First-principles data

scandium phosphate in P6_3mc was studied in r2SCAN + spin-orbit coupling, where its r2SCAN band gap with spin-orbit coupling equals 5.79 eV. Experimentally, ScPO4 (I41/amd) has a band gap of 7.2 eV.
Within r2SCAN + spin-orbit coupling, Mg1 O4 Te1 in Pnc2 is found to have a r2SCAN band gap with spin-orbit coupling of 2.21 eV.
Within r2SCAN + spin-orbit coupling, Cu1 Ge1 S7 Y3 in P6_3 is found to have a r2SCAN band gap with spin-orbit coupling of 2.11 eV. In experiments on it, the band gap is 2.12 eV (hexagonal, approximate value).
Within r2SCAN + spin-orbit coupling, lead selenate in I4_1/a is found to have a r2SCAN band gap with spin-orbit coupling of 3.28 eV. In the lab, PbSeO4 (P21/c) shows a band gap of 4.3 eV (powder, diffuse reflectance).
C7H19CoN12 in P-1 was studied in r2SCAN + spin-orbit coupling, where its r2SCAN band gap with spin-orbit coupling equals 2.09 eV.
Within r2SCAN + spin-orbit coupling, Na3WO4F in Pnma is found to have a r2SCAN band gap with spin-orbit coupling of 5.24 eV.
F4 H2 O2 Zn3 in Pnnm was studied in r2SCAN + spin-orbit coupling, where its r2SCAN band gap with spin-orbit coupling equals 3.83 eV.
Ba3InRhO6 in R-3c was studied in r2SCAN + spin-orbit coupling, where its r2SCAN band gap with spin-orbit coupling equals 2.26 eV.
strontium gallium tantalate in C2/m was studied in r2SCAN + spin-orbit coupling, where its r2SCAN band gap with spin-orbit coupling equals 4.51 eV.
Within r2SCAN + spin-orbit coupling, At3 Br3 Zr2 in P-62m is found to have a r2SCAN band gap with spin-orbit coupling of 0.23 eV.
Cu2ZnSiSe3S in Cm was studied in r2SCAN + spin-orbit coupling, where its r2SCAN band gap with spin-orbit coupling equals 0.99 eV.
Within r2SCAN + spin-orbit coupling, NaPSe4 in Ama2 is found to have a r2SCAN band gap with spin-orbit coupling of 0.49 eV.
Ag1 Au1 Ga2 S4 in I-4 was studied in r2SCAN + spin-orbit coupling, where its r2SCAN band gap with spin-orbit coupling equals 0.86 eV.
Within r2SCAN + spin-orbit coupling, Na2ThAs2 in P-3m1 is found to have a r2SCAN band gap with spin-orbit coupling of 1.55 eV.
C18H20 in P21/c was studied in r2SCAN + spin-orbit coupling, where its r2SCAN band gap with spin-orbit coupling equals 4.52 eV.
C8H12N2O3 in P2_1 was studied in r2SCAN + spin-orbit coupling, where its r2SCAN band gap with spin-orbit coupling equals 5.75 eV.
As1 Ga1 O6 Sn1 in P-31c was studied in r2SCAN + spin-orbit coupling, where its r2SCAN band gap with spin-orbit coupling equals 1.99 eV.
Al1 As1 Ba2 Se5 in Pnma was studied in r2SCAN + spin-orbit coupling, where its r2SCAN band gap with spin-orbit coupling equals 2.35 eV.
(H3O)Cl·5H2O in Pbcm was studied in r2SCAN + spin-orbit coupling, where its r2SCAN band gap with spin-orbit coupling equals 5.85 eV.
Cl4 Cs1 K1 Pb1 in I4mm was studied in r2SCAN + spin-orbit coupling, where its r2SCAN band gap with spin-orbit coupling equals 2.16 eV.
Within r2SCAN + spin-orbit coupling, Cu1 I1 O2 Sr1 in Cmcm is found to have a r2SCAN band gap with spin-orbit coupling of 0.08 eV.
I1 K1 Mo1 O6 in P2_1/c was studied in r2SCAN + spin-orbit coupling, where its r2SCAN band gap with spin-orbit coupling equals 3.36 eV.
C5H5BClNO2 in P2_1/c was studied in r2SCAN + spin-orbit coupling, where its r2SCAN band gap with spin-orbit coupling equals 4.13 eV.
Within r2SCAN + spin-orbit coupling, phosphorus oxynitride in Cc is found to have a r2SCAN band gap with spin-orbit coupling of 5.79 eV.